DFT results

[DFT-PBEsol] TlAs(110) (F-43m), 6.7-Å-thick slab (remark: doubtful: it includes the strain energy of another functional's geometry): surface energy = 0.43 J/m2
[DFT-PBE] Li5Sn2 (R-3m), neutral Li vacancy (next to 4 Li and 4 Sn), 28-atom cell, Sn-rich (remark: doubtful): formation energy = 0.24 eV
[DFT-r2SCAN] ordered Sn0.1875Ge0.5625Si0.25 (P3m1) (remark: doubtful: it includes the strain energy of another functional's geometry): formation energy = 0.09 eV/atom
[DFT-PBE] AlN, sheet: mean distance to the nearest neighbour = 1.810 Å, height between the outermost atoms = 0.000 Å, mean distance from Al to its 3 nearest neighbours = 1.810 Å
[DFT-HSE06] ordered AlP0.6As0.4, (100) film, approximately 8 Å thick, {110} in cubic notation: electron affinity = 4.05 eV
[DFT-PBEsol] ThCu2Si2(100) (I4/mmm), 4.1-Å-thick slab (remark: doubtful): density of states within about 0.2 eV of the Fermi level = 0.661 states/eV per atom
[DFT-PBE] Cd(001) (Fm-3m), 6.8-Å-thick slab: surface energy = 0.49 J/m2; vs experimental value: Cd (phase not stated): mean surface energy = 0.675 J/m² (563 to 573 K)
[PET-OMat-S+D3(BJ) (machine-learned potential)] 6H-CdI2 (P-3m1): volume = 35.7 Å³/atom; vs experimental value: CdI2 (P3m1): volume = 35.47 Å³/atom (diffraction)